First-principles data

BeCdP4Si2 (space group I-4) by r2SCAN → c-axis lattice thermal conductivity at room temperature from the Boltzmann transport equation with r2SCAN 19.71 W/m·K
BeBi2Cs4 (space group R-3m), temperature: 300 by r²SCAN+rVV10 → c-axis lattice thermal conductivity at room temperature from the Boltzmann transport equation with r2SCAN 0.48 W/m·K
AsScTe3 (space group C2/m), temperature: 300 by r²SCAN+rVV10 → c-axis lattice thermal conductivity at room temperature from the Boltzmann transport equation with r2SCAN 1.08 W/m·K
Rb2BaGeTe4 (space group P212121), temperature: 300 by r²SCAN+rVV10 → c-axis lattice thermal conductivity at room temperature from the Boltzmann transport equation with r2SCAN 0.26 W/m·K
rhombohedral LaAlO3 (space group R-3c), temperature: 300 by r2SCAN → c-axis lattice thermal conductivity at room temperature from the Boltzmann transport equation with r2SCAN 11.24 W/m·K [expt.: thermal conductivity 0.32 W/(cm K) (single crystal, substrate at superconducting YBCO bolometer operating temperature)]
LaNiAsO6 (space group P6322), temperature: 300 by r2SCAN → c-axis lattice thermal conductivity at room temperature from the Boltzmann transport equation with r2SCAN 11.93 W/m·K
3C-SiC (space group F-43m), temperature: 300, grain: 20 by r²SCAN+rVV10 → c-axis lattice thermal conductivity at room temperature from the Boltzmann transport equation with r2SCAN 501.17 W/m·K [expt.: thermal conductivity 490 W/(m K) (β (3C), single crystal, 300 K)]
Co2InSbTa2 (space group P-4m2), temperature: 300 by r²SCAN+rVV10 → c-axis lattice thermal conductivity at room temperature from the Boltzmann transport equation with r2SCAN 18.94 W/m·K
Y3Au3Sb4 (space group I-43d), temperature: 300 by r²SCAN+rVV10 → c-axis lattice thermal conductivity at room temperature from the Boltzmann transport equation with r2SCAN 1.57 W/m·K
Zn2ZrMo4N8 (space group P2/c), temperature: 300 by r2SCAN → c-axis lattice thermal conductivity at room temperature from the Boltzmann transport equation with r2SCAN 13.64 W/m·K, r2SCAN gain in phonon thermal conductivity at room temperature with all elements monoisotopic 9.0 %
GeIn2S (space group I-42d), temperature: 300 by r2SCAN → c-axis lattice thermal conductivity at room temperature from the Boltzmann transport equation with r2SCAN 7.78 W/m·K
Ba7Hf(BO3)6 (space group R-3), temperature: 300 by r2SCAN → c-axis lattice thermal conductivity at room temperature from the Boltzmann transport equation with r2SCAN 1.23 W/m·K
BeI2 (space group Ibam), temperature: 300 by r²SCAN+rVV10 → c-axis lattice thermal conductivity at room temperature from the Boltzmann transport equation with r2SCAN 3.41 W/m·K
As2Ga3LiSe2 (space group P-4m2), temperature: 300 by r²SCAN+rVV10 → c-axis lattice thermal conductivity at room temperature from the Boltzmann transport equation with r2SCAN 7.99 W/m·K
Hg2MgSe4Zn (space group I-42m), temperature: 300 by r²SCAN+rVV10 → c-axis lattice thermal conductivity at room temperature from the Boltzmann transport equation with r2SCAN 0.61 W/m·K
Ba6O8Th (space group Fm-3m), temperature: 300 by r2SCAN → c-axis lattice thermal conductivity at room temperature from the Boltzmann transport equation with r2SCAN 1.61 W/m·K
Cd3Cs2Te4 (space group Ibam), temperature: 300 by r²SCAN+rVV10 → c-axis lattice thermal conductivity at room temperature from the Boltzmann transport equation with r2SCAN 0.45 W/m·K
CuAlSi2As4 (space group I-4), temperature: 300 by r2SCAN → c-axis lattice thermal conductivity at room temperature from the Boltzmann transport equation with r2SCAN 30.19 W/m·K
Ba4Ca2NdAgHf8O24 (space group Pm), temperature: 300 by r2SCAN → c-axis lattice thermal conductivity at room temperature from the Boltzmann transport equation with r2SCAN 2.02 W/m·K
Ag3As12KSi6Sn4 (space group R3m), temperature: 300 by r²SCAN+rVV10 → c-axis lattice thermal conductivity at room temperature from the Boltzmann transport equation with r2SCAN 0.93 W/m·K
YOF (space group P21/m), temperature: 300 by r2SCAN → c-axis lattice thermal conductivity at room temperature from the Boltzmann transport equation with r2SCAN 11.21 W/m·K
AlLa2Te6Y (space group Cmc2_1), temperature: 300 by r²SCAN+rVV10 → c-axis lattice thermal conductivity at room temperature from the Boltzmann transport equation with r2SCAN 1.40 W/m·K
NbO2 (space group P2_1/c), temperature: 300 by r2SCAN → c-axis lattice thermal conductivity at room temperature from the Boltzmann transport equation with r2SCAN 9.11 W/m·K [expt.: NbO2 (I41/a): thermal conductivity 2.9 W/(m K) (film, 52 nm, along c, 295 K, time-domain thermoreflectance)]
sinoite (N2OSi2), temperature: 300, grain: 20 by r2SCAN → c-axis lattice thermal conductivity at room temperature from the Boltzmann transport equation with r2SCAN 98.87 W/m·K
BiAsO4 (space group I41/a), temperature: 300 by r2SCAN → c-axis lattice thermal conductivity at room temperature from the Boltzmann transport equation with r2SCAN 2.00 W/m·K
BaCsP (space group Pbcn), temperature: 300 by r²SCAN+rVV10 → c-axis lattice thermal conductivity at room temperature from the Boltzmann transport equation with r2SCAN 0.73 W/m·K
TaIrSi (space group F-43m), temperature: 300 by r2SCAN → c-axis lattice thermal conductivity at room temperature from the Boltzmann transport equation with r2SCAN 49.43 W/m·K
Cs2HgSiTe6Zn2 (space group C2/c), temperature: 300 by r²SCAN+rVV10 → c-axis lattice thermal conductivity at room temperature from the Boltzmann transport equation with r2SCAN 0.24 W/m·K
wurtzite GaN (space group P63mc), temperature: 300, grain: 20 by r2SCAN → c-axis lattice thermal conductivity at room temperature from the Boltzmann transport equation with r2SCAN 232.16 W/m·K [expt.: thermal conductivity 225 W/(m K) (wurtzite, along c, low defect density, natural isotopes)]
Be2N3P (space group Cmc2_1), temperature: 300 by r²SCAN+rVV10 → c-axis lattice thermal conductivity at room temperature from the Boltzmann transport equation with r2SCAN 144.86 W/m·K
AsGaGe4 (space group P3m1), temperature: 300 by r2SCAN → c-axis lattice thermal conductivity at room temperature from the Boltzmann transport equation with r2SCAN 38.11 W/m·K
CdZnSb4 (space group P41), temperature: 300 by r²SCAN+rVV10 → c-axis lattice thermal conductivity at room temperature from the Boltzmann transport equation with r2SCAN 3.14 W/m·K